DFT results

- monoclinic C4H5CoN9 (P21/c): r²SCAN+rVV10 atomic volume 10.3 Å^3/atom [experimental value: volume = 10.83 Å³/atom (293 K, diffraction)]